Cd3SSe2 (P-3m1, #164) was studied in PBEsol (remark: doubtful), where its density of states within about 0.2 eV of the Fermi level equals 0.256 states/eV per atom.

Ge3N4 (I-43d) was studied in LDA (remark: doubtful: it includes the strain energy of another functional's geometry), where its energy relative to the Fd-3m structure equals -18.97 meV/atom.

Within PBE, CaCdO2 (P4/mmm, #123) is found to have a density of states within about 0.2 eV of the Fermi level of 0.085 states/eV per atom.

Within PBEsol, Al (Fm-3m, #225) is found to have a density of 2.760 g/cm³ and a lattice constant a of 4.019 Å. Experiment gives it a density of 2.7 g/cm³ (fcc) and a = 4.05 Å (298 K, 99.996% purity).

Within AM05, Cd3SeTe2 (P3m1, #156) is found to have a volume of 32.6 Å³ per atom.

Ca4PdO6 (R-3c, #167) (-3.6% (0001) biaxial strain, out-of-plane dimension fixed) was studied in r2SCAN, where its hole mass (harmonic mean over directions) equals 1.785 m_e, its energy relative to the unstrained cell equals 31.53 meV/atom and its mean in-plane stress, positive in tension equals -11.57 GPa.

Ti3TaSi4 (Pmmm, #47) was studied in PBEsol, where its density of states within about 0.2 eV of the Fermi level equals 0.579 states/eV per atom.

Within r²SCAN+rVV10, HgFeAl4O8 (F-43m, #216) is found to have a magnetic moment of 0.29 μB per atom.

Within SevenNet-0 (machine-learned potential), Ba6PtSnO2 (P4/mmm, #123) is found to have an elastic constant C44 of 14.03 GPa, a Poisson's ratio (Hill average) of 0.354, a longitudinal speed of sound in a polycrystal of 3.306 km/s, a transverse speed of sound in a polycrystal of 1.570 km/s and an elastic Debye temperature of 163.9 K.

Within PET-OMat-S (machine-learned potential), ordered Mg0.5Cd0.5Te (P-4m2, #115) (-1.6% uniaxial strain parallel to [001]) (remark: without LO-TO splitting) is found to have a highest zone-center phonon of 245 cm⁻¹.

HfSe2 (P21/c, #14) (ε_biax = -1% in the (100) plane) was studied in PBE, where its volume equals 23.4 Å³ per atom.

Within PET-OMAD-S (machine-learned potential), In3La3TlGa2 (P-6) is found to have a formation energy of -0.54 eV per atom.

Within PBEsol, YNi2Si2 (I4/mmm, #139) (+1% uniaxial strain parallel to [001]) is found to have a volume of 14.6 Å³ per atom. In the lab, unstrained YNi2Si2 (I4/mmm) shows a volume of 14.97 Å³/atom (diffraction).

Within r²SCAN+rVV10, Zr5CuSn3 (P63/mcm, #193) (remark: doubtful: it includes the strain energy of another functional's geometry) is found to have a formation energy of -0.63 eV per atom.

Within PBEsol, ZnPt (P213, #198) is found to have a density of 15.04 g/cm³, a mean distance to the nearest neighbour of 2.550 Å, a lattice constant a of 4.863 Å and a mean distance from the Zn site to its 7 nearest neighbours of 2.605 Å.

Within PBEsol, AgSbSe2 (P3m1) is found to have a volume of 28.9 Å³ per atom.